Within SevenNet-0 (machine-learned potential), HT-clinoenstatite MgSiO3 is found to have an E_f of -2.84 eV per atom. Experiment gives MgSiO3 (enstatite, Pbca) a formation enthalpy of -1546.8 kJ/mol (298 K).

HfSiC2 (space group R3m) (+3% biaxial strain in the (0001) plane, other dimensions held) was studied in GGA-PBEsol (remark: doubtful), where its harmonic mean of the directional hole effective masses equals 2.449 mₑ and its energy relative to the unstrained structure equals 26.98 meV/atom.

Within r²SCAN, Ga3Al2N2As3 (space group R3m) (uniaxial strain ε = -2.25% along [0001]) is found to have a N(E) within ~0.2 eV of EF of 0.069 states/eV per atom.

Within r2SCAN+D3(BJ), bcc Na is found to have a mean atomic volume of 36.2 A^3/atom. Experimentally, it has a volume of 37.71 Å³/atom (5 K, diffraction).

A nanosheet of Y2OSe2 was studied in r²SCAN, where its IP equals 4.81 eV.

Mn3C (space group Cmcm) (external pressure of 6 GPa) was studied in GGA-PBE (remark: doubtful), where its mean atomic volume equals 8.9 A^3/atom.

B2 AlRh (space group Pm-3m) (lattice fixed to that of MnRh) was studied in r2SCAN+rVV10, where its N(E) within ~0.2 eV of EF equals 0.258 states/eV per atom, its polycrystalline shear modulus in the Voigt-Reuss-Hill approximation equals 92.40 GPa, its Hill-averaged Young's modulus equals 236.6 GPa, its second-order elastic constant C11 equals 278.8 GPa, its second-order elastic constant C12 equals 129.6 GPa and its second-order elastic constant C44 equals 106.6 GPa.

A nanosheet of ordered GeS0.5Se0.5 (uniaxially strained in-plane by +2%, normal to a shortest lattice vector) was studied in GGA-PBEsol, where its lattice parameter along the a axis equals 3.808 Å, its average nearest-neighbor distance equals 2.442 Å, its vertical distance between the top and bottom atoms equals 2.482 Å, its shortest S nearest-neighbour distance equals 2.368 Å, its maximum distance from S to its first-shell neighbors equals 2.515 Å and its lateral strain ε_lat (in-plane) equals -0.894 %.

4H-Ge (space group P63/mmc) (started as P63/mmc) was studied in GGA-PBEsol, where its Poisson's ratio (Voigt–Reuss–Hill average) equals 0.224, its Vickers hardness predicted by an empirical model equals 6.663 GPa, its polycrystalline longitudinal elastic wave velocity vl equals 4.859 km/s, its transverse acoustic velocity vT in polycrystalline form equals 2.900 km/s and its ΘD (elastic) equals 336.1 K. In experiments on Ge (Fd-3m), the longitudinal speed of sound is 5400 m/s and the transverse speed of sound is 3.1 km/s (293 K). In experiments on Ge (diamond, Fd-3m), the Poisson's ratio is 0.26 (300 K) and the Vickers hardness is 7.65 GPa. In experiments on Ge (phase not stated), the Debye temperature is 374 K (low-temperature value).

Co6PtNi (space group P-6m2) (uniaxial ε_[11-20] = +2%, ε⊥ = 0) was studied in GGA-PBEsol, where its average nearest-neighbor distance equals 2.455 Å, its shortest Ni nearest-neighbour distance equals 2.496 Å and its maximum distance from Ni to its first-shell neighbors equals 2.566 Å.

MgCdZnS3 (space group P3m1) was studied in mBJ (remark: doubtful), where its harmonic mean of the directional hole effective masses equals 0.769 mₑ.

Within GGA-PBE, Al3BN4 (space group Pm) is found to have a lattice parameter along the a axis of 4.808 Å, a cell length b of 3.007 Å, a unit-cell parameter c of 5.223 Å, a mass density of 3.250 g/cm³, an average nearest-neighbor distance of 1.741 Å and a conventional-cell β of 90.38 °.